First-principles data

SrNi$_{2}$FeP$_{3}$O$_{12}$ (No. 74) | r2SCAN+U | calculated E$_{g}$ 2.42 eV
Rb2CuTaSe4 (Fddd) | r2SCAN+rVV10 | calculated E$_{g}$ (direct) 2.38 eV | calculated band gap including spin-orbit coupling 2.20 eV
IrAl3 (P63/mmc) | r²SCAN | average phonon frequency of the Ir atoms 120 cm^-1 | average phonon frequency of the Al atoms 288 cm^-1
Ga$_{3}$Co (No. 136), at 300 K | r²SCAN | frequency ω at which the normalized cumulative κ$_{L}$ of 100 nm grains reaches 50% 70 cm^-1 | frequency ω at which the normalized cumulative κ$_{L}$ of 100 nm grains reaches 90% 244 cm^-1
HfZnN$_{2}$ (No. 156), electron transport | HSE06+SOC | peak thermoelectric power factor per relaxation time at 300 K 54 ×10¹⁰ W/(m K² s) | peak thermoelectric power factor per relaxation time at 600 K 100 ×10¹⁰ W/(m K² s) | peak thermoelectric power factor per relaxation time at 900 K 140 ×10¹⁰ W/(m K² s)
Na5MnO4 (Pmn21) | r2SCAN+U and HSE06 | square of the largest thickness-shear coupling factor k 7.0 % | maximum e$_{31}$,f 0.36 C m⁻² | largest piezoelectric energy harvesting (PEH) figure of merit 1.9 GPa
GaTaF6 (Fm-3m) | r²SCAN | calculated E$_{g}$ 4.53 eV
kesterite ZnAg$_{2}$GeSe$_{4}$, electron transport | r2SCAN+SOC (remark: The undoped crystal's own electrons and holes change the coefficient by 10 μV/K or more up to 10¹⁸ per cm³ at 900 K, and the second set's often at heavier doping and lower temperature too. Those values hang on the gap, and on giving electrons and holes the same relaxation time. r2SCAN usually makes a gap too narrow. HSE06 gives these bands a gap of 1.23 eV) | peak thermoelectric power factor per relaxation time at 300 K 1.2 ×10¹⁰ W/(m K² s) | peak thermoelectric power factor per relaxation time at 600 K 3.2 ×10¹⁰ W/(m K² s) | peak thermoelectric power factor per relaxation time at 900 K 7.8 ×10¹⁰ W/(m K² s)
SnAg$_{3}$P$_{7}$ (No. 11), at 300 K | r²SCAN | median heat-carrier MFP 82 nm | median v$_{g}$ of heat-carrying phonons 2.4 km s⁻¹ | median phonon lifetime (heat-carrying modes) 28 ps
tetragonal double perovskite barium yttrium tantalate | r²SCAN | dω_max/dP 6.2 cm-1/GPa | Gruneisen parameter of the highest phonon mode 1.10 | lowest mode Grüneisen parameter γ$_{i}$, excluding modes below 50 cm-1 0.4 | K$_{0}$ 146 GPa [observed: Ba2YTaO6 (Fm-3m): bulk modulus 157 GPa (powder, synchrotron X-ray diffraction in a diamond anvil cell)]
Cr$_{2}$CaSrO$_{8}$ (No. 119), p-type carriers | r2SCAN+SOC (remark: The holes are so heavy that they may hop rather than move in bands, which the calculation assumes) | thermoelectric power at 300 K and a carrier density of 1e+18 cm⁻³ 754 μV/K | thermoelectric power at 300 K and a carrier density of 1e+19 cm⁻³ 556 μV/K | thermoelectric power at 300 K and a carrier density of 1e+20 cm⁻³ 360 μV/K | thermoelectric power at 300 K and a carrier density of 1e+21 cm⁻³ 186 μV/K
AlSiS (No. 166), electron transport | r2SCAN+SOC (remark: The undoped crystal's own electrons and holes change the coefficient by 10 μV/K or more up to 10¹⁸ per cm³ at 900 K, and the second set's often at heavier doping and lower temperature too. Those values hang on the gap, and on giving electrons and holes the same relaxation time. r2SCAN usually makes a gap too narrow. HSE06 gives these bands a gap of 1.47 eV) | thermoelectric power at 600 K and a carrier density of 1e+18 cm⁻³ -635 μV/K | thermoelectric power at 600 K and a carrier density of 1e+19 cm⁻³ -437 μV/K | thermoelectric power at 600 K and a carrier density of 1e+20 cm⁻³ -242 μV/K | thermoelectric power at 600 K and a carrier density of 1e+21 cm⁻³ -79 μV/K
InAuS (No. 14), p-type carriers | HSE06+SOC | thermoelectric power at 300 K and a carrier density of 1e+18 cm⁻³ 502 μV/K | thermoelectric power at 300 K and a carrier density of 1e+19 cm⁻³ 308 μV/K | thermoelectric power at 300 K and a carrier density of 1e+20 cm⁻³ 150 μV/K | thermoelectric power at 300 K and a carrier density of 1e+21 cm⁻³ 58 μV/K
Cd$_{7}$MgO$_{8}$ (No. 156), electron transport | r2SCAN+SOC (remark: The undoped crystal's own electrons and holes change the coefficient by 10 μV/K or more up to 10¹⁸ per cm³ at 600 K and up to 10¹⁹ at 900 K, and the second set's often at heavier doping and lower temperature too. Those values hang on the gap, and on giving electrons and holes the same relaxation time. r2SCAN usually makes a gap too narrow. HSE06 gives these bands a gap of 1.45 eV) | thermoelectric power at 900 K and a carrier density of 1e+18 cm⁻³ -240 μV/K | thermoelectric power at 900 K and a carrier density of 1e+19 cm⁻³ -201 μV/K | thermoelectric power at 900 K and a carrier density of 1e+20 cm⁻³ -82 μV/K
Ti$_{2}$Y$_{2}$LiO$_{5}$S$_{2}$ (No. 71) | r²SCAN (remark: without LO-TO splitting) | highest optical phonon frequency at Γ 578 cm^-1
Ca$_{2}$Sb (No. 139) | r2SCAN+rVV10 | average phonon frequency 133 cm^-1 | T$_{D}$ derived from the average phonon frequency 255 K | widest phononic band gap 0 cm^-1 | zero-point energy 24.7 meV atom⁻¹ | specific heat c$_{v}$ at 298 K 0.357 J/g·K